DFT results

| crystal | symmetry | system | method | remark | result | measured |
|---|---|---|---|---|---|---|
| Ga4Al2Te3S3 | #8 | - | r²SCAN+rVV10 | - | calculated band gap 0.97 eV | - |
| ordered Mg0.6Cd0.4O | #194 | - | DFT (r2SCAN) | - | E_f -2.17 eV per atom | - |
| AlNbMoO7 | #14 | - | r²SCAN+rVV10 | - | theoretical density 5.05 g/cm3; ΔE vs. competing phases 43 meV per atom; E_coh per atom 6.32 eV per atom | - |
| Co3Rh4Pt | #123 | - | DFT (r2SCAN) | - | volume 13.2 Å3/atom | - |
| VCrGe2 | Fm-3m | no spin | DFT (r2SCAN) | - | volume 13.4 Å3/atom | - |
| CuCrTiO4 | #20 | - | r²SCAN+U | - | volume 10.5 Å3/atom | - |
| Ca2SiO4 | #70 | no spin | DFT (r2SCAN) | - | theoretical density 3.12 g/cm3; E_coh per atom 6.19 eV per atom | Ca2SiO4 (β, P21/c): density = 3.28 g/cm³ (293 K) |
| CoPd5Pb4Se4 | P2/m | - | DFT (r2SCAN) | - | calculated band gap 0.00 eV | - |
| NiIn2GeO6 | P21/c | - | r²SCAN+U | - | theoretical density 7.24 g/cm3; ΔE vs. competing phases 51 meV per atom | - |
| tetragonal MnCuAs | - | - | r²SCAN+rVV10 | - | incompressibility 90 GPa | - |
| Fe2O(PO4) | #15 | transition: Néel | r²SCAN+U fit to orders | from a doubtful fit | θCW (fit to energies of magnetic configurations) 125 K | - |
| GeBr4 | P-1 | no spin | r²SCAN+rVV10 | - | E_f -0.66 eV per atom | - |
| Mg5CBi2 | #119 | - | r²SCAN+rVV10 | - | net spin moment 0.00 μ_B/atom | - |
| Nb2VMn3 | #194 | - | DFT (r2SCAN) | - | theoretical density 7.63 g/cm3; E_coh per atom 4.62 eV per atom; DOS at the Fermi level 0.788 per eV per atom | - |
| Y3HfPt4PbBi3 | #215 | - | DFT (r2SCAN) | - | incompressibility 104 GPa | - |
| Ni4PdPt | #38 | (001) surface plane | DFT (r2SCAN) | - | surface formation energy 1.95 J m-2 | - |
| Co2GaF7 | #15 | - | r²SCAN+U | - | volume 11.5 Å3/atom | - |
| InTi2N3 | #164 | - | DFT (r2SCAN) | - | net spin moment 0.00 μ_B/atom | - |
| Ti2RuO5 | #31 | - | r²SCAN+U | - | volume 10.7 Å3/atom | - |
| Ta4Mo2Fe7 | R-3m | - | DFT (r2SCAN) | - | E_f -0.07 eV per atom | - |
| NaCoTaO4 | #1 | - | r²SCAN+U | - | E_f -2.44 eV per atom | - |
| BiAlO3 | Pna21 | no spin | DFT (r2SCAN) | - | theoretical density 6.28 g/cm3; E_coh per atom 5.08 eV per atom | BiAlO3 (perovskite, R3c): density = 8.201 g/cm³ (from unit-cell volume) |
| Li7Ni2N3 | #164 | double counting: fixed, bands: r2scan, kelvin: 600 | r²SCAN+DMFT at 600 K with a fixed double counting, paramagnetic | - | DMFT-calculated electronic gap of the paramagnet 0.0 eV; largest long-lived local moment along one axis in paramagnetic DMFT 0.52 μ_B; largest single-axis instantaneous local moment from dynamical mean-field theory 1.08 μ_B | - |
| MnPdTeO6 | #149 | - | r²SCAN+U | - | incompressibility 148 GPa | - |
| NbGe2 | P6222 | - | DFT (r2SCAN) | - | volume 16.2 Å3/atom | - |
| MgZr3N4 | I4/mmm | - | DFT (r2SCAN) | - | theoretical density 6.30 g/cm3; ΔE vs. competing phases 14 meV per atom; E_coh per atom 6.54 eV per atom; DOS at the Fermi level 0.22 per eV per atom | - |
| AgGaS2 | #156 | (11-20) surface plane | DFT (r2SCAN) | - | surface formation energy 0.28 J m-2 | - |
| CuNi3Fe5Cr3O16 | #8 | - | DFT (r2SCAN) | - | volume 10.2 Å3/atom | - |
| NbP2Se7 | #167 | - | r²SCAN+rVV10 | - | E_f -0.15 eV per atom | - |
| K2SnO3 | #62 | - | hybrid DFT (HSE06) | - | volume 17.6 Å3/atom | volume = 17.66 Å³/atom (diffraction) |
| V5SiO12 | #10 | - | r²SCAN+U | - | theoretical density 4.63 g/cm3; ΔE vs. competing phases 56 meV per atom | - |
| HfRu5Cu2 | #1 | - | DFT (r2SCAN) | the magnetic order is undecided | site magnetic moment (max.) 0.21 μ_B; spontaneous magnetization 0.00 T; absolute DOS spin polarization at EF 1 %; FM stabilisation energy against the most favourable competing order 0.0 meV per magnetic atom | - |